According to SevenNet-l3i5 (machine-learned potential), Al$_5$Ru$_3$Ti (Imm2) has a bulk modulus of 135 GPa.
At the PET-OMat-S (machine-learned potential) level, Ti3Co2Al3 (P-62m) shows a bulk modulus of 129 GPa.
At the MACE-MPA-0 (machine-learned potential) level, AlAu$_5$ (Pmmn) shows a bulk modulus of 127 GPa.
At the HSE level, CuInSTe (R3m) shows a bulk modulus of 56 GPa.
According to r²SCAN, ZrIn$_3$Y$_3$Te$_8$ (R-3m) has a bulk modulus of 27 GPa.
In the lab, Pd (Fm-3m) shows a bulk modulus of 190 GPa (powder, X-ray diffraction in a diamond anvil cell to 80 GPa). At the MEAM (force field) level, dhcp Pd (remark: doubtful: the differences between the cells may be largely numerical noise or rounding) shows a bulk modulus of 196 GPa.
According to GFN1-xTB (tight binding), B4NP2As (Pmm2) has a bulk modulus of 184 GPa.
At the SevenNet-l3i5 (machine-learned potential) level, Cu$_3$Au$_4$ (Immm) shows a bulk modulus of 133 GPa.